Calculated properties

Q: What does r2SCAN meta-GGA give for CHf$_{2}$Sb (space group P6$_{3}$/mmc)?
A: The calculated band gap is 0.00 eV.

Q: What does MACE-MPA-0 (machine-learned potential) give for Co$_{16}$FeNi (space group C2/m)?
A: The volume is 11.0 Å³ per atom.

Q: What does HSE06 hybrid DFT give for Cu2ZnSnS4 (space group P-42m)?
A: The calculated smallest direct gap is 1.096 eV.

Q: What does PET-MAD-S 1.6 (machine-learned potential) give for AlCaGaPt$_{2}$ (space group P4/nmm)?
A: The formation energy is -1.04 eV per atom.

Task: estimate the HSE06 hybrid DFT result for Mg$_{4}$PbPd$_{6}$Sn (space group C2/m).
Answer: volume 16.8 Å³ per atom

Task: estimate the PET-OMat-S+D3(BJ) (machine-learned potential) result for oxalonitrile (space group Pbca) (-1% biaxial strain in the (001) plane).
Answer: volume 17.7 Å³ per atom

Q: What does revTPSS give for Z-phase CrNNb?
A: The calculated band gap is 0.00 eV.

Task: estimate the DFT (PBEsol) result for Cr$_{2}$La$_{3}$N$_{6}$ (space group I4/mmm) (spins ferromagnetic).
Answer: formation energy -1.20 eV per atom

Q: What does evGW0@PBEsol give for N$_{2}$STi$_{2}$ (space group Cmc2$_{1}$) (remark: doubtful: the step to a band edge, which was taken from another method's bands, may not hold here)?
A: The calculated band gap is 3.05 eV.

Q: What does HISS give for CCoGaMo (space group P$\bar{3}$m1)?
A: The volume is 11.3 Å³ per atom.

Q: What does HSE06 hybrid DFT give for rock salt magnesium monosulfide (space group Fm$\bar{3}$m)?
A: The calculated band gap is 3.77 eV.

Q: What does r2SCAN meta-GGA give for ordered AlP$_{0.5}$As$_{0.5}$ (space group R$\bar{3}$m)?
A: The electron effective mass is 0.22 electron masses.

Q: What does DFT (PBEsol) give for CrN$_{5}$Nb$_{3}$Ti (space group Imm2)?
A: The volume is 9.9 Å³ per atom.

Q: What does HSE06 hybrid DFT give for MnSb$_{2}$Sr (space group P4/nmm)?
A: The largest spin moment on one atom is 4.446 μB.
As measured, MnSb2Sr (orthorhombic Pnma) has an ordered moment of 3.8 μB (for Mn, neutron diffraction).

Q: What does MACE-MPA-0 (machine-learned potential) give for NiTi$_{2}$W$_{3}$ (space group C2) (at 8 GPa) (remark: doubtful)?
A: The volume is 15.0 Å³ per atom.

Q: What does DFT-LDA give for C2F3N (space group P21/c) (at 1.5 GPa) (remark: doubtful)?
A: The hole mass (harmonic mean over directions) is 8.961 m_e.

Q: What does DFT-LDA give for C16H4F6P2O2 (space group P-1)?
A: The calculated band gap is 1.40 eV.

Task: estimate the DFT (PBEsol) result for AgSr$_{5}$ (space group P4/mmm).
Answer: lowest optical phonon at the zone centre (negative if imaginary) 35.69 cm⁻¹

Q: What does DFT (PBEsol) give for GeO$_{2}$S$_{2}$Sr$_{2}$ (space group C2/m)?
A: The formation energy is -1.94 eV per atom.

Q: What does rev-vdW-DF2 give for Mo2NbTe6 (space group C2/m) (on the lattice of Mo2VTe6)?
A: The calculated band gap is 0.00 eV.

Task: estimate the PET-MAD-S 1.6+D3(BJ) (machine-learned potential) result for At$_{2}$FLa (space group R3m).
Answer: volume 32.4 Å³ per atom

Q: What does r²SCAN+D3(BJ) give for ordered In$_{0.75}$Ga$_{0.25}$S (space group Cm) (+2% biaxial strain in the (100) plane)?
A: The lattice constant a is 16.02 Å, the lattice constant b is 3.867 Å, the lattice constant c is 6.728 Å, the density is 4.368 g/cm³, the mean distance to the nearest neighbour is 2.464 Å and the shortest distance from In to its first shell of neighbours is 2.512 Å.

Q: What does DFT (PBEsol) give for YZr$_{8}$ (space group P6/mmm)?
A: The lowest optical phonon at the zone centre (negative if imaginary) is 81.82 cm⁻¹.

Task: estimate the PET-OMat-S (machine-learned potential) result for CoGe$_{3}$La (space group I4mm).
Answer: volume 19.0 Å³ per atom
When it is measured, the volume is 18.67 Å³/atom (diffraction).